DFT results

DFT (PBEsol) gives L12 LuPt3 (Pm-3m, cubic) a theoretical band gap of 0.0 eV. r2SCAN meta-GGA gives ZnLa (Pm-3m, cubic) (on the lattice of MgLa) an electron-phonon coupling constant λ of 1.131 and an electrons' mean free path at 300 K of 1.865 nm. r2SCAN meta-GGA predicts that CdInAlO4 (R3m, rhombohedral) has a hole mass (harmonic mean over directions) of 2.662 m_e. DFT (PBEsol) predicts that L12 LaSn3 (Pm-3m, cubic) has a bulk modulus of 64 GPa. When it is measured, the bulk modulus is 51.5 GPa (295 K, from elastic constants of the neutron phonon dispersion). LDA (VWN) gives Nowotny–Juza LiZnP an electron effective mass of 0.32 electron masses. DFT (PBEsol) gives VH2 (Fm-3m, cubic) (on the lattice of NbH2) a density of states within about 0.2 eV of the Fermi level of 0.651 states/eV per atom, a mean Fermi velocity of 2.681 10⁵ m/s, a largest spin moment on one atom of 0.000 μB, a Drude plasma energy (mean over directions) of 4.159 eV and a resistivity times mean free path, ρλ (mean over directions) of 8.451 10⁻¹⁶ Ω m². RPBE gives ordered Mg0.5Cd0.5S (P3m1, trigonal) (+3% uniaxial strain along [0001]) a volume of 26 Å³ per atom. DFT-LDA predicts that BaLi5 (P6/mmm, hexagonal) has a bulk modulus of 13 GPa. DFT-LDA predicts that Heusler ScNi2In has a volume of 14 Å³ per atom. DFT (PBEsol) predicts that NaYSe2 (R-3m, rhombohedral) has a bulk modulus of 41 GPa. GFN1-xTB (tight binding) gives wurtzite BN (at 2.5 GPa) a hole mass (harmonic mean over directions) of 0.974 m_e. DFT (PBEsol) gives WC-type VN (P-6m2, hexagonal) a volume of 8 Å³ per atom. Measurements on VN (Fm-3m) find a volume of 8.79 Å³/atom (diffraction). DFT (PBEsol) gives Nb (-1% uniaxial strain along [110]) a density of states within about 0.2 eV of the Fermi level of 1.481 states/eV per atom, a mean Fermi velocity of 5.719 10⁵ m/s, a Drude plasma energy (mean over directions) of 9.438 eV, a resistivity times mean free path, ρλ (mean over directions) of 3.817 10⁻¹⁶ Ω m², an energy relative to the unstrained cell of 0.570 meV/atom and a uniaxial stress, positive in tension of -0.927 GPa. When unstrained Nb (Im-3m) is measured, the plasma energy is 7.21 eV (from infrared Drude fit, optical) and the product of resistivity and mean free path is 3.7 10⁻¹⁶ Ω m² (the empirical constant of Goodman and Kuhn). DFT (PBEsol) predicts that TaVC2 (P-6m2, hexagonal) has a volume of 12 Å³ per atom. DFT (PBEsol) gives rock-salt RbBr (at 4.5 GPa) a theoretical smallest direct gap of 4.723 eV. In the lab, RbBr (Fm-3m) at ambient pressure shows a band gap of 7.7 eV (single crystal). PBE+rVV10L gives GaP (-1.5% biaxial strain in the (001) plane) a volume of 20 Å³ per atom. When unstrained GaP (F-43m) is measured, the volume is 20.24 Å³/atom (diffraction).